Computed values

Compound; Space group; System; Theory; Remark; Result; measured
AlYO3; P21/m; -; B3LYP; -; volume 15 Å³ per atom; AlYO3 (P63/mmc): volume = 12.34 Å³/atom (diffraction)
PbCdBr2I2; C2/m; -; r2SCAN+D3(BJ); without LO-TO splitting; highest zone-center phonon 136 cm⁻¹; -
molybdenum triboride (MoB3); R-3m; +2.4% (0001) biaxial strain; LDA (VWN); -; density of states within about 0.2 eV of the Fermi level 0.120 states/eV per atom; -
Pb4SiGe3; Pmm2; -; SOGGA; doubtful: it relaxed to a cell whose proportions differ from the given one's by over 8%; volume 29 Å³ per atom; -
Na3PO4; I-42m; -; DFT (PBEsol); -; formation energy -2.2 eV per atom; Na3PO4 (tetragonal, P-421c): formation enthalpy = -1917 kJ/mol (298 K)
CoPdCu2N; P4/mmm; -3% biaxial strain in the (001) plane; r2SCAN+SOC; -; "largest spin moment on one atom 1.679 μB; largest orbital moment on one atom, in size 0.110 μB"; -
TiSi3C4; P3m1; +2.4% strain along [1-100], no Poisson relaxation; GAM; -; "energy relative to the unstrained cell 7.597 meV/atom; uniaxial stress, positive in tension 9.551 GPa"; -
B2NP; P3m1; +2% (10-10) biaxial strain; N12; without LO-TO splitting; highest zone-center phonon 911 cm⁻¹; -